{"compound": "Rb2Li2ZrTe4", "space_group": "C222", "method": "PET-MAD-S 1.6+D3(BJ) (machine-learned potential)", "atomic volume [Å³/atom]": 34}
{"compound": "Ti3IrCo2", "space_group": "P-3m1", "method": "MACE-MPA-0 (machine-learned potential)", "lowest ω_opt(Γ) (< 0 if imaginary) [cm^-1]": 51.88}
{"compound": "yttrium sesquicarbide", "space_group": "I-43d", "method": "PBEsol", "atomic volume [Å³/atom]": 13}
{"compound": "WVTe4", "space_group": "Cmm2", "method": "r²SCAN+rVV10", "mass per unit volume [g/cm^3]": 7.970, "average nearest-neighbor distance ⟨d_NN⟩ [Å]": 2.687, "a-axis length [Å]": 3.589, "lattice constant b [Å]": 14.01, "c lattice constant [Å]": 6.176, "average distance from the V site to its 6 nearest neighbors [Å]": 2.687}
{"compound": "Sc3FeS6", "space_group": "R-3", "system": "FM state", "method": "PBEsol", "atomic volume [Å³/atom]": 19}
{"compound": "CuAsTe", "space_group": "Pbcn", "method": "PET-OMat-S (machine-learned potential)", "lowest ω_opt(Γ) (< 0 if imaginary) [cm^-1]": 21.05}
{"compound": "Ni3CuO", "space_group": "Pm-3m", "method": "PBEsol+SOC", "DOS within ~0.2 eV of E_F [states/eV per atom]": 0.867}
{"compound": "Ta3N5", "space_group": "Cmcm", "system": "+2.25% shear strain between [001] and [010]", "method": "PBEsol", "conduction-band effective mass [m_e]": 0.39}
{"compound": "Na2SiMoN4", "space_group": "I-4", "system": "+4.5% biaxial strain in the (001) plane", "method": "r²SCAN+D3(BJ)-ATM", "theoretical E_g^dir [eV]": 2.795}
{"compound": "N", "space_group": "C2221", "system": "at 2 GPa", "method": "MS1", "median optical transition energy E_med [eV]": 11.76}
{"compound": "AgZnGaS3", "space_group": "Cm", "system": "+1% biaxial strain parallel to (001)", "method": "r²SCANh", "theoretical band gap E_g [eV]": 1.8}
{"compound": "RbNa5As2", "space_group": "Immm", "system": "(010) in-plane biaxial strain of +1%, no out-of-plane cell relaxation", "method": "HSE06", "theoretical E_g^dir [eV]": 0.360, "elastic strain energy [meV per atom]": 0.777, "average of the two in-plane principal stresses (tension taken as positive) [GPa]": 0.367}
{"compound": "Zr4TaGe3", "space_group": "I4/mcm", "method": "r²SCAN+SOC", "remark": "doubtful: it includes the strain energy of another functional's geometry", "ΔE_f [eV per atom]": -0.8}
{"compound": "Ba3SrZn3H14", "space_group": "P31m", "method": "PBEsol", "conduction-band effective mass [m_e]": 0.93}
{"compound": "ScMoN2", "space_group": "R-3m", "method": "PET-OMAD-S (machine-learned potential)", "remark": "without LO-TO splitting", "maximum zone-center phonon frequency (no LO-TO splitting) [cm^-1]": 635}
{"compound": "aluminum nitride", "space_group": "Fm-3m", "system": "-1.5% [001] uniaxial strain", "method": "rVV10", "conduction-band effective mass [m_e]": 0.39}
{"compound": "MnPt3Co2", "space_group": "Pm", "system": "keeping the MnFe3Co2 lattice", "method": "PBEsol", "total magnetic moment per atom [μ_B/atom]": 0.4}
{"compound": "CuAlSnSe4", "space_group": "Imma", "method": "MACE-MPA-0 (machine-learned potential)", "Hill-averaged shear modulus G_H [GPa]": 26.37, "Hill Young's modulus E_H [GPa]": 68.75, "ν (Hill average)": 0.303, "speed of sound (longitudinal, polycrystalline) [km s⁻¹]": 4.124, "polycrystalline shear wave velocity [km s⁻¹]": 2.191, "elastic Debye temperature θ_D [K]": 257.5}
{"compound": "CuMgAlSe3", "space_group": "Cm", "method": "HSE06", "atomic volume [Å³/atom]": 23}
{"compound": "Bi3TiAl2O9", "space_group": "P-3m1", "method": "MACE-MPA-0 (machine-learned potential)", "ΔE_f [eV per atom]": -2.2}
{"compound": "Al5CuSe6S2", "space_group": "R3m", "method": "r2SCAN", "atomic volume [Å³/atom]": 20}
{"compound": "Sr3SiO", "space_group": "Imma", "method": "r2SCAN", "theoretical band gap E_g [eV]": 0.4, "experiment": "Sr3SiO (Pnma): optical gap = 0.84 eV (from a Tauc plot for a direct gap, at room temperature, by diffuse reflectance, on a pressed powder)"}
{"compound": "cubic boron nitride", "method": "GW (G₀W₀@PBE)", "theoretical band gap E_g [eV]": 6.1, "experiment": "band gap = 6.4 eV (cubic)"}
{"compound": "Pt3Ge", "space_group": "Imma", "method": "r2SCAN", "atomic volume [Å³/atom]": 15}
{"compound": "CsNa2VO4", "space_group": "I-42m", "method": "PBEsol", "conduction-band effective mass [m_e]": 1.74}
{"compound": "BaCuAsF", "space_group": "P4/nmm", "method": "HSE06", "remark": "doubtful: it includes the strain energy of another functional's geometry", "ΔE_f [eV per atom]": -1.9}
{"compound": "Sr3Al3Si2SbO14", "space_group": "P321", "system": "+0.75% biaxial strain parallel to (0001)", "method": "PBEsol", "atomic volume [Å³/atom]": 13}
{"compound": "KTlInF7", "space_group": "Imma", "system": "Imm2 configuration, 0% heteroatomic pairs", "method": "r2SCAN", "atomic volume [Å³/atom]": 16}
{"compound": "C5FeSe5", "space_group": "C2/c", "method": "r2SCAN", "remark": "doubtful: it includes the strain energy of another functional's geometry", "ΔE_f [eV per atom]": 1.0}
{"compound": "LaHgGa", "space_group": "P63/mmc", "method": "PET-OMat-S (machine-learned potential)", "ΔE_f [eV per atom]": -0.5}
{"compound": "cobaltic oxide", "space_group": "Ia-3", "method": "SevenNet-0 (machine-learned potential)", "Hill-averaged shear modulus G_H [GPa]": 22.64, "Hill Young's modulus E_H [GPa]": 60.10, "elastic stiffness constant C11 [GPa]": 129.7, "elastic stiffness constant C12 [GPa]": 22.07, "elastic stiffness constant C44 [GPa]": 11.54, "ν (Hill average)": 0.327}
{"compound": "MnNi2", "space_group": "Cmcm", "method": "PBEsol", "remark": "not the ground state; without LO-TO splitting", "maximum zone-center phonon frequency (no LO-TO splitting) [cm^-1]": 315}